L10 TiAl
functional: DFT-PBEsol
in-plane ρλ product: 7.918 10⁻¹⁶ Ω m²
ρλ along the c-axis: 10.49 10⁻¹⁶ Ω m²

BeZnS2 (P3m1)
functional: SevenNet-0 (machine-learned potential)
remark: without LO-TO splitting
highest phonon wavenumber at q = 0 (without LO–TO splitting): 527 cm-1

AlB2-type YB2 (P6/mmm), -3.6% (0001) biaxial strain
functional: DFT-PBE
V/N: 11.4 Å³/atom
lab value: unstrained YB2 (P6/mmm): volume 12.12 Å³/atom (diffraction)

gallium phosphide GaP, -0.75% (001) biaxial strain
functional: PBE+D3(BJ)
hole conductivity effective mass (directional harmonic mean): 0.217 m₀
lab value: unstrained GaP (sphalerite, F-43m): hole mass 0.67 m_e

rhombohedral O3 Si1 Sn1 (R-3)
functional: DFT-PBE
electron band mass: 0.84 m₀

CdZnS2 (R3m)
functional: DFT-PBEsol
calculated electronic band gap: 1.26 eV

L12 AuCu3
functional: DFT-PBEsol
B_0: 170 GPa
lab value: bulk modulus 152 GPa

alpha-quartz SiO2 (P3121)
functional: mBJ
calculated electronic band gap: 8.39 eV
lab value: band gap 9.0 eV (quartz, approximate)